gas-phase dissociative ionization e⁻ + TiCpBr3 → TiBr3 + Cp⁺ + 2 e⁻
functional: PBE0-D3(BJ)//ωB97X-D3(BJ)
remark: not checked against measurements
thermodynamic threshold energy at 0 K: 11.38 eV

cubic AlP, Be_Al, charge state -1, free-carrier scattering neglected, defect concentration 1 × 10²⁰ cm⁻³
functional: HSE06 (partly with r2SCAN force constants) + T-matrix and Boltzmann transport
remark: the same calculation in r2SCAN missed its lab check on dopants that give free carriers; the defect's scattering is probably a little low
⟨τph-def⁻¹⟩ at 1 THz: 0.018 ns⁻¹
⟨τph-def⁻¹⟩ at 1.5 THz: 0.10 ns⁻¹
⟨τph-def⁻¹⟩ at 2 THz: 0.38 ns⁻¹
⟨τph-def⁻¹⟩ at 3 THz: 2.9 ns⁻¹
⟨τph-def⁻¹⟩ at 4 THz: 16 ns⁻¹
⟨τph-def⁻¹⟩ at 6 THz: 61 ns⁻¹

monoclinic HfO₂, (C_O + Mg_Hf) complex, lowest-energy structure taken separately for each charge
functional: HSE06
remark: the supercell may bias an open shell's anisotropy; its two charges lie on unlike sites or axes; a charge isn't stable at this strain; not checked against measurements
ε(+1/0) − E_VBM at ΔV/V = +1.5% (hydrostatic): 3.503 eV
(+1/0) charge transition level above the VBM at +2% biaxial strain in the (001) plane: 3.496 eV

aqueous cleavage of the Si-N bond of Si(SiH3)(NH2)2-NHSiH3 (a cluster model of silicon-rich nitride) by HF with H3O⁺, microsolvated by 3 additional H2O, c(preassociated etchant) = 1 mol/L, associative path
functional: B3LYP-D4/C-PCM
remark: this method missed its lab check; probably overstates the barrier, as another protonated group would leave first; ωB97M-V's Si-N barriers are far below those from measured etch rates
Gibbs free energy at 25 °C of the upper point relative to the lower point (points taken from the ωB97M-V barrier): 46.6 kJ mol⁻¹

amorphous-phase InGaZnO₄, O atom (neighbours Ga at 1.88 Å (which has 4 O), Zn at 2.04 Å (4 O), In at 2.11 Å (5 O), Zn at 2.37 Å (4 O); 2.05 Å from the defect) at an O vacancy (charge +2; the missing O was bonded to 2 In and 2 Zn; nearest metals Zn at 2.1 Å, In at 2.3 Å, In at 2.4 Å, Zn at 2.6 Å and Ga at 3.2 Å), broadened by 1 eV, energy scale aligned to the experimental peak of ZnO
functional: LAK with a full core hole on r2SCAN geometries
remark: such values missed their lab check; a learned potential made the glass
O K-edge absorption onset at a cross section of 0.25 Mb: 531.86 eV
O K-edge XAS centroid (528–548 eV): 538.31 eV
O K-edge XANES peak energy (peak 1 of 2): 533.9 eV
O K-edge absorption peak energy (2nd of 2 peaks): 538.1 eV

freestanding ZrO₂ membrane with (001) faces and 6 cation layers, derived from the polar oIII polymorph (Pca2_1), c-axis polarization, 1×2 cell (53 Å²) containing 1 O vacancy and 2 Al in place of Zr, the dopants in the outermost cation plane on the P+ side, with 2 OH⁻ adsorbed on P+ and 2 H⁺ on P−
functional: one-shot HSE06 on r2SCAN+rVV10 orbitals and geometries
remark: the same calculation in r2SCAN+rVV10 missed its lab check; includes a lasting rearrangement of the host; the doped film is only metastable with the dopants in the middle
ΔE_seg vs. mid-slab site (< 0 if segregation is favored): -0.684 eV per Al

amorphous Al₂O₃ with 7.2×10¹⁴ OH/cm², reaction C3H9Si* + H2 → C3H10Si + H* at a full inhibitor layer of (dimethylamino)trimethylsilane (bound by SiMe3(NMe2) + H* → SiC3H9* + C2H7N; 2.7 per nm²), simulation cell cross-section 1.11 nm²
functional: r2SCAN+rVV10
remark: one patch of a glass that a learned potential made; the slab has a lower form
dTS(Si–H) of the bond formed in the reaction: 1.81 Å
dTS(H–O) of the bond formed in the reaction: 1.04 Å
interatomic H–H distance at the TS for a bond that breaks: 1.31 Å
dTS(Si–O) of the bond cleaved in the reaction: 1.82 Å
lower bound for the imaginary normal-mode frequency of the first-order saddle point: 468 1/cm

Al (space group Fm3̄m), Mn_Al + N_i defect complex, 108-site supercell, pair separation 4.33 Å, 1 common host neighbor, N coordinated by 4 Al
functional: r2SCAN
d_min(N-Al): 1.85 Å

m-ZrO₂ (1̄11) slab in vacuum (P21/c, 2 cation layers), after adsorption of 4 H₂O per 44 Å² on each of the two surfaces
functional: r2SCAN+rVV10
remark: the same calculation in HSE06 missed its lab check; some molecules are loosely bound and turn easily; sensitive to the arrangement of H; the k-mesh can miss a band edge
mean bulk-based ionization potential (IP) of the top and bottom surfaces: 5.53 eV

the gas-phase dissociative ionization e⁻ + Si(CF3)4 → Si(CF3)3⁺ (rearranged) + CF3 + 2 e⁻
functional: PBE0-D3(BJ)//ωB97X-D3(BJ)
remark: not checked against measurements
thermodynamic threshold energy at 0 K: 10.01 eV

decomposition of adsorbed Mo(CH₃)Cl₃ to adsorbed MoCl₃ and adsorbed CH₃ on the Mo(111) surface
functional: optB88-vdW//rev-vdW-DF2
remark: the same calculation in rev-vdW-DF2 missed its lab check; only an estimate, as no saddle converged; further bonds break past the saddle; the top lies below the separated reactants or products
activation energy from the adsorbed reactant: -0.02 eV

c-Si, (Pt_Si + Va_Si) complex, charge -2, atom: Si with 4 Si at 2.34 to 2.37 Å, 3.8 Å from the defect
functional: HSE06 ΔSCF on r2SCAN geometries
remark: such values missed their lab check; one k-point can split like atoms by about 0.3 eV; the frozen core may make Si's shifts 10 to 20% too large
Si 2p binding energy shift with respect to the pristine bulk: -0.71 eV

hydrogen-occupied oxygen vacancy (one H) in a-In-Ga-Zn-O, metal atomic ratio In:Ga:Zn = 2:1:1, charge -1, H coordinated by 2 In (1.84 Å, 2.05 Å), nearest-neighbour O of H at 2.96 Å
functional: r2SCAN
remark: a learned potential made the glass; this method's wavenumbers just missed their lab check
top harmonic frequency among the H vibrations: 1424 1/cm
Bader charge of the hydrogen atom: -0.47 e

TiO₂(101) (anatase, clean surface), ordered monolayer of the phosphonic acid C4H11O3P (R-PO(OH)2 → RPO3H* + H*, R = butyl, H* on a surface anion), coverage 2.58 molecules nm⁻², 1 per surface cell
functional: rev-vdW-DF2
remark: this kind of calculation missed its lab check; such changes were mostly too negative
coating-induced work function change Δφ from the vacuum level shift under flat-band conditions: -1.33 eV

H_i in a-In-Zn-O (In:Zn = 1:5), simulation cell of 150 atoms, sample ID 4, Fermi level at the conduction band bottom, energies vs. ½H₂
functional: HSE06
remark: a learned potential made the glass; the activation energy is too high, to judge by measurements
E_f + Em (lowest formation energy, long-range migration barrier), q = +1: -0.01 eV

amorphous SiO₂ with a surface OH concentration of 4.1 × 10¹⁴ cm⁻², etch step (*O)SiF3 + SF4(g) → *OSF3 + SiF4(g) (SF4 breaking the last Si-O back bond; once the site has reacted with 2 HF), four-coordinate Si site, Si-F = 1.56/1.57/1.57 Å and Si-O = 1.60 Å in the initial state, 1.60 Å bond dissociates, 1.45 nm² periodic cell
functional: r2SCAN+rVV10
remark: this method missed its lab check on barriers; a better way to the gas may need less; one patch of a glass that a learned potential made; one site of one small amorphous model; the surface is metastable, as it has a lower form
overall reaction barrier, taken as the greatest climb from any state to a later one on the energy profile including desorption: 0.80 eV

SiF₂(CH₃)₂* on Ru(0001)
functional: optB88-vdW//rev-vdW-DF2
remark: the same calculation in rev-vdW-DF2 missed its lab check on binding energies
harmonic free energy of adsorption at 10 Pa and 200 °C: 0.66 eV
harmonic free energy of adsorption at 10 Pa and 300 °C: 0.89 eV
harmonic free energy of adsorption at 10 Pa and 400 °C: 1.11 eV

the gas-phase ion-pair formation e⁻ + hfac → CF3CCHC(O)CF3⁺ (rearranged) + O⁻ + e⁻, parent molecule: the neutral radical of the hexafluoroacetylacetonato ligand
functional: ωB97M-V//ωB97X-D3(BJ)
remark: not checked against measurements
thermodynamic threshold energy at 0 K: 12.31 eV

amorphous In-Ga mixed oxide with a molar In-to-Ga ratio of 1:2, O atom (neighbours Ga at 1.80 Å (which has 4 O), Ga at 1.83 Å (4 O), In at 2.22 Å (4 O); 3.0 Å from the defect) at an O vacancy (charge 0; the missing O was bonded to 1 In and 3 Ga; nearest metals In at 1.8 Å, Ga at 1.9 Å, Ga at 2.3 Å, Ga at 2.3 Å and Ga at 3.2 Å)
functional: r2SCAN
remark: not checked against measurements; a learned potential made the glass; with the core hole its sign may differ
initial-state chemical shift of the O 1s binding energy from its mean in the defect-free film: -0.04 eV
initial-state oxygen 1s core-electron binding energy minus that of the same atom without the defect: -0.51 eV

NdScO₃ (space group Pnma)
functional: PBEsol
remark: this method missed its lab check; 4f levels left out
calculated bandgap energy: 4.37 eV
experiment: NdScO3 (Pnma): band gap = 5.52 eV (film, ellipsometry)

Pt substituting for Mo in free-standing monolayer 2H-MoTe₂
functional: dielectric-dependent range-separated hybrid r2SCAN
remark: a charge is only barely stable; such values missed their lab check
trap level Et − Ev (+2/+1): 0.03 eV
trap depth Ec − Et (+2/+1): 1.87 eV
(+2/+1) charge transition level relative to the vacuum level: -5.37 eV

cristobalite-like GeSe₂ (space group I4̄2d), Siᵢ
functional: DD-RSH-CAM
remark: this charge state isn't settled
Si–Se nearest-neighbour bond length for charge -4: 2.28 Å

amorphous In-Ga-Zn oxide (In:Ga:Zn = 4:2:3), O atom (bonded to 2 In and 2 Ga; 3.52 Å from the defect) at an O vacancy holding two H (charge +2; as one H on metal and a hydroxyl; the missing O was bonded to 3 In and 1 Zn; nearest metals In at 2.0 Å, Zn at 2.1 Å, In at 2.3 Å, In at 2.7 Å and Ga at 3.1 Å)
functional: LAK on r2SCAN geometries
remark: such values missed their lab check; a learned potential made the glass
¹⁷O QCC (C_Q): 2.95 MHz

layered hexagonal (held flat) Al0.75Sc0.25N with Ge on 12.5% of the cation sites and compensating vacancies on 4.17% of the cation sites, stress-free, one quasi-random Al28Sc12Ge6N48 cell
functional: r2SCAN+rVV10
remark: the same calculation in HSE06 missed its lab check
calculated bandgap energy (counting any defect levels): 2.52 eV